First-principles data

Formula, Symmetry, Case, lab value, Functional, Remark, Result
CrNi2Pd, P4/mmm, -, -, MACE-MPA-0 (machine-learned potential), -, compression modulus 170 GPa
Zr3VO, "Pm-3m, #221", -, -, PBEsol, -, V/N 16.9 Å^3/atom
NbHfCN, R3m, -, -, TM, -, formation energy per atom -1.25 eV/atom
TiV3CN3, "Pm-3m, #221", -, -, SevenNet-l3i5 (machine-learned potential), without LO-TO splitting, maximum zone-center phonon frequency (no LO-TO splitting) 572 cm-1
Zr3Mg, "Pmmm, #47", -, -, r²SCAN-L, -, formation energy per atom 0.03 eV/atom
ZrTaNb2N4, "Pmm2, #25", -, -, PBEsol, -, V/N 10.7 Å^3/atom
ScTlGeBr6, "P312, #149", lattice parameters set to ScTlGeCl6 values, -, r2SCAN, -, calculated bandgap 2.34 eV
orthorhombic GeSe, -, -0.5% uniaxial deformation along [010], "unstrained GeSe (Pnma): band gap = 1.13 eV (single crystal, room-temperature absorption)", sX-LDA, -, calculated bandgap 1.09 eV
ScInSe2, P63/mmc, -, -, HSE06, -, V/N 25.5 Å^3/atom
Co2AuCu, "P4/mmm, #123", -, -, HSE06, -, compression modulus 132 GPa
InTi2AlSb4, R3m, -, -, HISS, -, largest on-site spin moment 1.441 μ_B
La3ZnIn2, "P4/mmm, #123", ε_biax = +1.5% in the (001) plane, -, r2SCAN, without LO-TO splitting, maximum zone-center phonon frequency (no LO-TO splitting) 112 cm-1
AlScIn2N4, "Cm, #8", -, -, vdW-DF2, doubtful, directionally averaged hole effective mass (harmonic mean) 0.747 m0
PbGe13, "I-4m2, #119", -, -, PET-OMat-S (machine-learned potential), -, V/N 25.2 Å^3/atom
In4PAs2Sb, "R3m, #160", -, -, PET-OMAD-S (machine-learned potential), -, formation energy per atom -0.14 eV/atom
InAlS2, "I2_12_12_1, #24", -, -, PBEsol, -, density of states within about 0.2 eV of the Fermi energy 0.087 states/eV per atom